First-principles data

| Crystal | Space group | System | Functional | Remark | Result | measured |
|---|---|---|---|---|---|---|
| In2GaSb3 | P3m1 | Cd substituting for In (site 1 of 2), 1 in 8 | PBEsol | - | lattice constant a 4.495 Å; lattice constant c 11.12 Å; mean distance from the doped site to its 4 nearest neighbours 2.755 Å; change in volume per atom -0.623 % | - |
| rhombohedral CrBO3 | R-3c | H_{O}, 1-in-24 replacement | PBEsol | - | net spin moment of the cell 25 μB; largest spin moment on one atom 2.667 μB | - |
| monoclinic HfZrNbTe6 | Cm | - | PBE+D3(BJ) | - | lattice constant a 19.68 Å; lattice constant b 3.779 Å; lattice constant c 6.541 Å; density 7.704 g/cm³; mean distance to the nearest neighbour 2.833 Å; β of the conventional cell 90.05 ° | - |
| trigonal Mg3H4O5 | P-3m1 | neutral Va_{H} (site 1 of 2), 48-site supercell | rev-vdW-DF2 | - | net spin moment of the cell 1.001 μB; largest spin moment on one atom 0.493 μB | - |
| tetragonal CaPd2Ge2 | I4/mmm | (100) surface, 6.5 Å thick | LDA | doubtful: it includes the strain energy of another functional's geometry | surface energy 1.21 J/m² | - |
| tetragonal HfO2 | P4_2/nmc | (100) surface, 5.4 Å thick | PBEsol | - | surface energy 1.90 J/m² | - |
| Mo2SeTe3 | P21/m | sheet, 2 layers | rev-vdW-DF2 | - | ionization potential 4.79 eV | - |
| tetragonal Li4SrN2 | I4_1/amd | - | vdW-DF-cx | doubtful: it includes the strain energy of another functional's geometry | energy of formation -0.51 eV per atom | - |
| orthorhombic SiSe2 | - | neutral Va_{Se}, biaxially strained by +1.5% in the (100) plane, cell of 36 atoms | rev-vdW-DF2 | - | calculated widest gap near the Fermi level 1.479 eV; calculated gap between filled and empty levels 1.479 eV | undoped SiSe2 (phase not stated): band gap 2.4 eV |
| YIn2GaN4 | Cm | (010) surface, 5.4 Å film | r2SCAN | - | electron affinity 3.76 eV | - |
| trigonal Si2GeC | P3m1 | - | PET-MAD-S 1.6 (machine-learned potential) | doubtful: the cell and its end members may not have kept one structure | energy of mixing from SiC and SiGe in the P63mc structure 499.1 meV/atom | - |
| orthorhombic FeSbAs | Pmn2_1 | (100) surface, 4.5 Å thick | PBEsol | doubtful | mean distance to the nearest neighbour 2.247 Å; distance between the film's outermost nuclei 3.042 Å; shortest distance between two atoms 1.951 Å | - |
| orthorhombic PtGe | - | (001) surface, 9.1 Å thick | r2SCAN | - | calculated band gap 0.00 eV | bulk PtGe (B31, Pnma): band gap 0 eV (a metal, no gap) |
| tetragonal B2PSb | P-4m2 | - | HSE06@PBE | - | calculated band gap 1.19 eV | - |
| Ge5STe4 | Cm | (010) surface, 8.1 Å film | HSE06 | doubtful | calculated smallest direct gap 1.099 eV | - |
| Ga3Al9O17N | P1 | - | PBE+D3(BJ) | - | largest spin moment on one atom 0.549 μB | - |
| cubic Si4Ge3C | P-43m | - | PBEsol | - | energy of formation 0.22 eV per atom | - |
| orthorhombic TiRuIrAl | Cmm2 | neutral Ir_{Ti}, biaxially strained by +3.6% in the (110) plane, cell of 32 atoms | r2SCAN | doubtful | net spin moment of the cell 0.475 μB; largest spin moment on one atom 0.151 μB | - |
| tetragonal AgBiOTe | P4/nmm | - | SevenNet-l3i5 (machine-learned potential) | without LO-TO splitting | top optical phonon 354 cm⁻¹ | - |
| hexagonal ordered Ge1.5Si1.5N4 | P-6 | In_{Ge}, 1-in-6 replacement | LDA | doubtful: the moment doesn't fit the electron count, so bands are partly filled on this k-mesh | net spin moment of the cell 0.674 μB; largest spin moment on one atom 0.181 μB | - |
| rhombohedral ordered AlP0.75As0.25 | R3m | Te_{P} (site 2 of 3), 1-in-12 replacement | r2SCAN | doubtful: the moment doesn't fit the electron count, so bands are partly filled on this k-mesh | net spin moment of the cell 0.629 μB; largest spin moment on one atom 0.017 μB | - |
| MnSe | - | (001) film, around 8 Å in thickness | PW91 | not the ground state | density of states within about 0.2 eV of the Fermi level 0.381 states/eV per atom; spin polarisation near the Fermi level -18.74 %; largest spin moment on one atom 4.165 μB | - |
| trigonal NbWMo | P3m1 | (11-20) surface, 11.2 Å thick | r2SCAN | doubtful: it includes the strain energy of another functional's geometry | surface energy 2.94 J/m² | - |
| tetragonal MoGeSi | I4mm | - | PBEsol | - | density of states within about 0.4 eV of the Fermi level 0.174 states/eV per atom | - |
| WAl5 | P6322 | neutral W vacancy, 36-atom cell | PBE | - | density of states within about 0.4 eV of the Fermi level 0.271 states/eV per atom | - |
| orthorhombic CoFe | Cmmm | (100) surface, 8.4 Å thick | PBEsol | - | net moment 2.24 μB per atom | - |
| monoclinic SrAl4O7 | C2/c | neutral Va_{Al} (site 2 of 2), 24-site supercell | PBEsol | - | net spin moment of the cell 3 μB; largest spin moment on one atom 0.611 μB | - |
| gamma-MoC | P-6m2 | (11-20) surface, 10.2 Å thick | PET-MAD-S 1.6 (machine-learned potential) | - | surface energy 3.48 J/m² | - |
| V2AlO4 | I41/amd | - | HSE06 | - | largest spin moment on one atom 1.834 μB | - |
| RuAl2 | I4/mmm | (110) surface, 8.9 Å film | r2SCAN | - | calculated band gap 0.00 eV | bulk RuAl2 (Fddd): band gap 0.3 eV (polycrystal, 95% dense, Arrhenius fit of resistivity above 500 K) |
| Sn3Se4S2 | P-1 | - | PBE+D3(BJ) | - | volume 24.6 Å³ per atom | - |
| HfTiN2 | P4/mmm | neutral Ti vacancy, 32-atom cell, from the pure elements | PBE | - | defect formation energy 2.31 eV | - |